| crystal | space group | system | method | remark | result | measured |
|---|---|---|---|---|---|---|
| SrY2O4 (strontium yttrium oxide) | Cmcm | - | PET-OMAD-S+D3(BJ) (machine-learned potential) | without LO-TO splitting | top zone-centre optical mode 607 cm⁻¹ | - |
| BeCu2BrCl3 | Cm | -2.4% biaxial strain in the (010) plane, other dimensions held | r²SCAN | - | strain energy 6.134 meV/atom; average in-plane stress (σ_xx + σ_yy)/2 (tensile > 0) -2.044 GPa | - |
| Pb3CdTe4 (lead cadmium telluride) | C2/m | - | GGA-PBEsol | - | atomic volume 32 Å³ per atom | - |
| Pd2Ni4ZnCd5 | I4/mmm | at 4.5 GPa | HSE | - | calculated energy gap 0.0 eV | - |
| ordered In0.5Ga0.5P0.75Sb0.25 | R3m | - | vdW-DF-C09 | - | atomic volume 25 Å³ per atom | - |
| Ca3BiBrCl2 | P4/mmm | - | PET-OMAD-S (machine-learned potential) | - | Hill shear modulus 20.67 GPa; VRH-averaged elastic modulus E 51.39 GPa; C11 77.45 GPa; C12 9.97 GPa; C13 10.93 GPa; C33 81.52 GPa | - |
| ordered In0.5Ga0.5P0.25Sb0.75 | Cm | - | SevenNet-l3i5 (machine-learned potential) | - | formation energy from the elements -0.2 eV per atom | - |
| Ta2Zr2GeSi | P4mm | on the lattice of Ta2V2GeSi | optPBE-vdW | - | electronic DOS in a window of about ±0.2 eV centered on the Fermi energy 0.537 states/eV per atom | - |
| ZrVB4 (zirconium vanadium boride) | Immm | - | GGA-PBEsol | - | electron-phonon resistivity at 300 K 11 micro-ohm cm | - |
| La3Sc2P4As | Immm | - | r²SCAN | - | electronic DOS in a window of about ±0.4 eV centered on the Fermi energy 0.119 states/eV per atom; max. Γ phonon freq. (computed cell) 318.4 cm⁻¹; ΔE_mix vs. Immm La5P4As and Immm Sc5P4As 127.1 meV/atom | - |
| NaSr2AcSe4 (sodium strontium actinium selenide) | P2/m | - | r²SCAN | - | electron effective mass 0.46 m₀ | - |
| NaCuHgSiSSe3 | P1 | - | MS2 | - | calculated E_g (direct) 0.594 eV | - |
| Ta2NbC2Si | I4mm | on the lattice of Ta2VC2Si | GGA-PBEsol | - | electronic DOS in a window of about ±0.2 eV centered on the Fermi energy 0.258 states/eV per atom; direction-averaged Drude plasma frequency 3.026 eV; bare in-plane plasma frequency ω_p,ab 3.678 eV; c-axis Drude plasma frequency 0.645 eV; orientation-averaged ρλ product 27.47 10⁻¹⁶ Ω m²; ρλ perpendicular to the c-axis 18.68 10⁻¹⁶ Ω m² | - |
| Fr2PI5 | I4mm | - | GGA-PBEsol | - | formation energy from the elements -1.0 eV per atom | - |
| CdCN2 (cadmium cyanamide) | R-3m | - | PBEsol+D3(BJ) | - | calculated E_g (direct) 2.341 eV | - |
| 2H-tantalum disulfide | - | -1.5% biaxial strain in the (0001) plane | r2SCAN+D3(BJ) | - | lattice parameter a 3.270 Å; unit cell dimension c 12.15 Å; mass density 7.236 g/cm³; mean nearest-neighbour (NN) spacing 2.453 Å; d_min(Ta–first shell) 2.453 Å; longest Ta bond length in the first coordination shell 2.453 Å | unstrained TaS2 (2H, P63/mmc): a = 3.315 Å; unstrained TaS2 (hexagonal, P63/mmc): density 6.86 g/cm³ |
| ordered Sn0.5Ge2.5N4 | F-43m | -1.6% biaxial strain in the (001) plane | r²SCAN | - | mass density 6.836 g/cm³; mean nearest-neighbour (NN) spacing 1.946 Å; d_min(Sn–first shell) 2.007 Å; longest Sn bond length in the first coordination shell 2.007 Å; strain along the (001) plane normal 1.613 % | - |
| ordered In0.5Ga0.25Al0.25P | P3m1 | - | PBEsol0 | - | calculated E_g (direct) 2.133 eV | - |
| intermetallic InTiZnGa | Pmmm | - | HSE | - | transverse wave speed c_T in a polycrystalline solid 2.880 km s⁻¹; Debye characteristic temperature from elastic data 371.4 K | - |
| TiIrPt | P63/mmc | - | GGA-PBEsol | - | atomic volume 15 Å³ per atom | - |
| intermetallic CrRh4 | I4/m | - | rev-vdW-DF2 | - | magnetic moment 0.3 μ_B/atom | - |
| BaCuAgSnGe | Imm2 | - | GGA-PBEsol | - | mass density 7.318 g/cm³; mean nearest-neighbour (NN) spacing 2.778 Å; lattice parameter a 4.574 Å; cell length b 4.583 Å; unit cell dimension c 10.83 Å; average of the 4 shortest interatomic distances from the Cu site 2.645 Å | - |
| intermetallic Ta3WMo2 | P4/mmm | - | PET-OMat-S (machine-learned potential) | - | formation energy from the elements -0.2 eV per atom | - |
| chalcopyrite silver aluminum selenide | I-42d | - | PBEsol+D3(BJ) | - | calculated energy gap 1.2 eV | band gap 2.55 eV |